Simulation summary

Compound	Space group	Case	Method	Remark	Result	experiment
hafnium zirconium molybdenum nitride (Hf2ZrMoN4)	P3m1	-	vdW-DF-C09	-	density of states within about 0.2 eV of the Fermi level 0.390 states/eV per atom	-
ordered W0.5Mo0.5S1.25Se0.75	-	free-standing 2D crystal, εyy = +3.6%, other strain components zero, y in-plane and ⊥ shortest lattice vector	GGA-PBEsol	-	theoretical band gap 1.47 eV	-
tetragonal ZrO2	-	+2.4% strain applied along the [001] axis	GW (G₀W₀@PBE)	-	theoretical band gap 5.61 eV	unstrained ZrO2 (tetragonal, P42/nmc): band gap 5.8 eV
hafnium zirconium nitride (HfZr2N3)	Immm	-	optB88-vdW	doubtful: it includes the strain energy of another functional's geometry	formation energy -2.05 eV/atom	-
barium zinc phosphide (BaZn2P2)	P-3m1	-	GGA-PBEsol	-	volume 21.4 Å³/atom	BaZn2P2 (I4/mmm): volume 21.37 Å³/atom (diffraction)
cesium strontium bromide (CsSrBr3)	P1	-	GW (G₀W₀@PBE)	-	theoretical band gap 6.25 eV	-
titanium vanadium silicide (Ti3VSi8)	C222	+1% (001) biaxial strain	GGA-PBEsol	-	longest distance from Ti to its first shell of neighbours 2.774 Å; strain normal to the (001) plane -0.346 %	-
GeSiO4	I41md	-	HSE06@PBE	-	theoretical smallest direct gap 4.992 eV	-
Mo-Al compound MoAl2	I4/mmm	-	PET-MAD-S 1.6 (machine-learned potential)	-	volume 15.1 Å³/atom	-
zirconium platinum germanide (ZrPtGe)	F-43m	-	GGA-PBEsol	-	static dielectric constant 20.8	-
lead silicide (PbSi9)	I-4m2	-	r²SCAN	-	theoretical smallest direct gap 0.183 eV	-
InOH	Fddd	-	r2SCAN+D3(BJ)-ATM	-	hole mass (harmonic mean over directions) 0.662 m_e	-
Zr2Mo3C3Sn2	P3m1	P = 6 GPa	GGA-PBE	-	change in volume -4.420 %	-
cubic WO3	-	+2.4% strain applied along the [111] axis	GGA-PBE	-	lowest optical phonon at the zone centre (negative if imaginary) -320.7 cm⁻¹	-
Ga5P2As2Sb	R3m	-	GGA-PBE	-	density 4.770 g/cm³; mean distance to the nearest neighbour 2.448 Å; lattice constant a 4.062 Å; lattice constant c 49.85 Å; mean distance from the Ga site to its 4 nearest neighbours 2.491 Å	-
YPd2B2C	I4/mmm	-	PET-OMat-S (machine-learned potential)	-	volume 12.8 Å³/atom	-